First-principles data

compound  symmetry  system  experimental value  method  remark  result
monoclinic C13H10N4S5  C2, #5  -  -  r2SCAN+D3(BJ)  -  calculated smallest direct gap 0.649 eV
CuTi2Te4  C2/m  -  -  vdW-DF-C09  -  energy of formation -0.52 eV/atom
trigonal ordered Mg0.5Cd0.5S  P-3m1, #164  -  -  r2SCAN-L  -  calculated smallest direct gap 1.840 eV
monoclinic MgSn2O3  C2/m, #12  -1% biaxial strain in the (001) plane  -  rev-vdW-DF2  doubtful  mean electron mass 0.43 m_e
HgMg4S5  I-4  +3% uniaxial strain along [110]  -  GGA-PBEsol  -  calculated band gap 2.26 eV
monoclinic ZrS3  P21/m, #11  -0.75% uniaxial strain along [001]  unstrained ZrS3 (P21/m): hole mass 0.87 m_e (along b, nano-ARPES)  r2SCAN+D3(BJ)  -  hole mass (harmonic mean over directions) 0.709 m_e; energy relative to the unstrained cell 0.214 meV/atom; uniaxial stress, positive in tension -0.360 GPa
rhombohedral CaBi2S4  R-3m, #166  -  -  r2SCAN+D4  -  mean electron mass 0.31 m_e
orthorhombic ordered AlSe0.2S0.8  Immm, #71  -  -  r²SCAN  -  energy of formation -0.53 eV/atom
orthorhombic Sn4Mg4Te3Se5  Cmm2, #35  -  -  LDA  doubtful: it includes the strain energy of another functional's geometry  energy of formation -0.63 eV/atom
rhombohedral SbBPAs  R3m, #160  -  -  M06-SX  -  calculated band gap 0.00 eV
rhombohedral LaScP2  R-3m, #166  -  -  r²SCAN  -  volume 23.1 Å³/atom
Ru5Co  P2/m  on the lattice of Fe5Co  -  GGA-PBEsol  -  mean distance to the nearest neighbour 2.357 Å; mean distance from the Ru site to its 8 nearest neighbours 2.441 Å
rhombohedral KAgC2N2  R-3m, #166  -2% uniaxial strain along [1-100]  -  GGA-PBEsol  doubtful  mean electron mass 0.80 m_e
cubic LaN2  Fm-3m, #225  -  -  MACE-MPA-0 (machine-learned potential)  -  volume 16.6 Å³/atom
Ti3SiC  Pm-3m  -  -  SevenNet-l3i5 (machine-learned potential)  -  bulk modulus 157 GPa
orthorhombic Ga2AlN2P  Imm2, #44  +1% biaxial strain in the (010) plane, other dimensions held  -  HSE  -  onset of strong absorption (10 per μm) 3.773 eV; reflectance at 589 nm 20.73 %; refractive index at 589 nm 2.671; extinction coefficient at 589 nm 0.022; refractive index at 193 nm 2.831; extinction coefficient at 193 nm 1.858
hexagonal CaCdSn  P63/mmc, #194  -  -  r²SCAN  -  density of states within about 0.2 eV of the Fermi level 0.180 states/eV per atom
Ga3PAs2  P-3m1  on the lattice of In3PAs2  -  GFN1-xTB (tight binding)  -  bulk modulus 68 GPa
tetragonal WCo2Pt  P4/mmm, #123  -  -  rSCAN  doubtful: the average over energy may be far from the value at the Fermi level itself, and can even change the other way  density of states within about 0.2 eV of the Fermi level 0.945 states/eV per atom
tetragonal ZnB2GeN4  I-42m, #121  -  -  N12  -  elastic constant C33 518.9 GPa; elastic constant C44 218.7 GPa; Poisson's ratio (Hill average) 0.221; longitudinal speed of sound in a polycrystal 9.592 km/s; transverse speed of sound in a polycrystal 5.739 km/s; elastic Debye temperature 940.2 K
tetragonal FeSbO4  I41md, #109  -  -  GGA-PBEsol  doubtful: the gap is so narrow that the bands may be crossed or inverted  calculated smallest direct gap 0.375 eV
monoclinic Cd4HfSiO8  P2/m, #10  -  -  r²SCAN  -  volume 12.0 Å³/atom
rhombohedral Li3CuF6  R3, #146  -  -  GGA-PBEsol  doubtful: the cells may be in different spin or electronic states, so their differences needn't come from the stated change  energy of formation -2.35 eV/atom
triclinic C2H4FNS  P-1, #2  at 1 GPa  -  HSE06+D3  -  calculated band gap 3.91 eV
Ru2Ag2Co  R3m  spins parallel  -  BEEF-vdW  -  volume 15.1 Å³/atom
TaMo3  Immm  +1% uniaxial strain along [001]  -  PET-OMAD-S (machine-learned potential)  -  volume 15.9 Å³/atom
monoclinic ZrGeO4  P21/c, #14  -  ZrGeO4 (I41/a): volume 10.41 Å³/atom (diffraction)  rigid-ion Morse (force field)  -  volume 11.0 Å³/atom
orthorhombic BaFeNiP2  F222, #22  -  -  r²SCAN  -  net moment 0.00 μB/atom
L12 Au3Cu  -  -  volume 15.76 Å³/atom (diffraction)  EAM (force field)  -  volume 15.3 Å³/atom
FePd6Co  P4/mmm  -  -  PET-OMat-S (machine-learned potential)  -  bulk modulus 144 GPa
tetragonal MgFe2B2  I4/mmm, #139  -  -  r²SCAN  not the ground state; doubtful  volume 10.0 Å³/atom
orthorhombic Al4B3P7  Imm2, #44  on the lattice of Al4B3As7  -  r²SCAN  -  bulk modulus 63 GPa